Comparing methods with experiment: lattice constant c

LaOH (P4/nmm)
- calculated, PBE: 5.725 Å
- lab: 5.726 Å (synchrotron X-ray powder diffraction)

GdCo4B4 (P42/nmc)
- calculated, PBE+U: 7.012 Å
- calculated, PBE: 7.005 Å
- lab: 7.049 Å (298 K)

CePd2P2 (I4/mmm)
- calculated, PBE: 10.15 Å
- lab: 9.9 Å (ThCr2Si2-type tetragonal, 300 K, powder XRD)
- lab: 9.887 Å (ThCr2Si2 type, X-ray powder diffraction)
- lab: 9.901 Å (ThCr2Si2-type tetragonal, 300 K, powder XRD)

K4ZnP2 (R-3m)
- calculated, PBE: 26.3 Å
- calculated, r2SCAN: 26.1 Å
- calculated, PBEsol: 25.93 Å
- lab: 26.101 Å (single crystal, single-crystal X-ray diffraction)

Ir3Si (I4/mcm)
- calculated, r2SCAN: 7.98 Å
- calculated, PBEsol: 7.973 Å
- lab: 7.934 Å (SeTl type)
- lab: 7.954 Å (U3Si type)
- lab: 7.95 Å (U3Si type)

Co2Al5 (P63/mmc)
- calculated, r2SCAN: 7.513 Å
- calculated, HSE06: 7.519 Å
- calculated, PBEsol: 7.521 Å
- lab: 7.593 Å (D8_11)
- lab: 7.62 Å (hexagonal)

Cu10Sn3 (P63/m)
- calculated, r2SCAN: 7.865 Å
- lab: 7.864 Å

ZrBr3 (P63/mcm)
- calculated, PBE+D3(BJ): 6.176 Å
- calculated, r2SCAN+D3(BJ): 6.204 Å
- lab: 6.32 Å (β-TiCl3 type, X-ray diffraction)
- lab: 6.299 Å (single crystal, X-ray diffraction)
- lab: 6.31 Å (hexagonal, X-ray powder diffraction)